{"formula": "ordered CdTe₀.₅S₀.₅", "sg": "P4/mmm, tetragonal", "xc": "PBE", "formation enthalpy [eV atom⁻¹]": -0.31}
{"formula": "Zn₁₇Th₂", "sg": "R3̄m, rhombohedral", "xc": "MACE-MPA-0 (machine-learned potential)", "formation enthalpy [eV atom⁻¹]": -0.22}
{"formula": "PbCdAg₂", "sg": "F4̄3m, cubic", "xc": "LAK", "formation enthalpy [eV atom⁻¹]": 0.13}
{"formula": "Ga₃Fe₂Pr₅", "sg": "Cmcm, orthorhombic", "xc": "PBE", "formation enthalpy [eV atom⁻¹]": -0.27}
{"formula": "Al₂ScLaO₆", "sg": "P4/mmm, tetragonal", "xc": "PBE", "formation enthalpy [eV atom⁻¹]": -3.04}
{"formula": "ordered WS₁.₅Se₀.₅", "sg": "P6̄m2, hexagonal", "xc": "LDA", "remark": "doubtful: it includes the strain energy of another functional's geometry", "formation enthalpy [eV atom⁻¹]": -0.92}
{"formula": "ZnSiN₂", "sg": "R3m, rhombohedral", "xc": "LDA", "remark": "doubtful: it includes the strain energy of another functional's geometry", "formation enthalpy [eV atom⁻¹]": -0.79}
{"formula": "BiVO2Se2", "sg": "Cmmm", "xc": "PBE", "formation enthalpy [eV atom⁻¹]": -0.91}
{"formula": "MnGe₂", "sg": "Fmmm, orthorhombic", "xc": "PET-OMat-S (machine-learned potential)", "remark": "not the ground state", "formation enthalpy [eV atom⁻¹]": -0.07}
{"formula": "epsilon-Ti2N", "sg": "P42/mnm", "expt.": "formation enthalpy = -1.373 eV/atom (handbook value quoted as experimental)", "xc": "PET-MAD-S 1.6 (machine-learned potential)", "formation enthalpy [eV atom⁻¹]": -1.50}
{"formula": "Nb₂Mo₂S₇Se", "sg": "P3m1, trigonal", "xc": "optB88-vdW", "remark": "doubtful: it includes the strain energy of another functional's geometry", "formation enthalpy [eV atom⁻¹]": -1.07}
{"formula": "Pt2Ni2SiGe3", "sg": "Pm", "xc": "RPBE", "remark": "doubtful: it includes the strain energy of another functional's geometry", "formation enthalpy [eV atom⁻¹]": -0.38}
{"formula": "CoCl₂", "sg": "C2/m, monoclinic", "expt.": "CoCl2 (R-3m): formation enthalpy = -313 kJ/mol (298 K, assessed thermochemical data)", "xc": "PBE+D2", "remark": "not the ground state; doubtful: it includes the strain energy of another functional's geometry", "formation enthalpy [eV atom⁻¹]": -0.58}
{"formula": "NbAlO₄", "sg": "Cmmm, orthorhombic", "xc": "r²SCAN", "formation enthalpy [eV atom⁻¹]": -3.03}
{"formula": "CoMnY₂O₆", "sg": "P6̄m2, hexagonal", "xc": "PBE", "remark": "not the ground state; doubtful: it includes the strain energy of another functional's geometry", "formation enthalpy [eV atom⁻¹]": -2.42}
{"formula": "WTeReO₉", "sg": "P3m1, trigonal", "xc": "PBE", "remark": "doubtful: it includes the strain energy of another functional's geometry", "formation enthalpy [eV atom⁻¹]": -1.39}
{"formula": "MnNa₃KO₄", "sg": "P1̄, triclinic", "xc": "PBE+U", "formation enthalpy [eV atom⁻¹]": -1.72}
{"formula": "BAl₃N₂P₂", "sg": "Pm, monoclinic", "xc": "LDA", "remark": "doubtful: it includes the strain energy of another functional's geometry", "formation enthalpy [eV atom⁻¹]": -0.82}
{"formula": "Al₂Ga₄P₃Sb₃", "sg": "P4̄m2, tetragonal", "xc": "LDA", "formation enthalpy [eV atom⁻¹]": -0.26}
{"formula": "Sn₃Ni₁₂Sb", "sg": "Pmm2, orthorhombic", "xc": "MACE-MPA-0 (machine-learned potential)", "formation enthalpy [eV atom⁻¹]": -0.17}
{"formula": "MoTiS₃Se", "sg": "P3m1, trigonal", "xc": "LDA", "remark": "doubtful: it includes the strain energy of another functional's geometry", "formation enthalpy [eV atom⁻¹]": -1.11}
{"formula": "Pd6SiGe2", "sg": "P-6", "xc": "PBE", "formation enthalpy [eV atom⁻¹]": -0.58}
{"formula": "Zn₄Te₃O", "sg": "Cm, monoclinic", "xc": "MACE-MPA-0 (machine-learned potential)", "formation enthalpy [eV atom⁻¹]": -0.59}
{"formula": "In₄Cu", "sg": "I4/mmm, tetragonal", "xc": "r²SCAN+rVV10", "remark": "doubtful: it includes the strain energy of another functional's geometry", "formation enthalpy [eV atom⁻¹]": 0.05}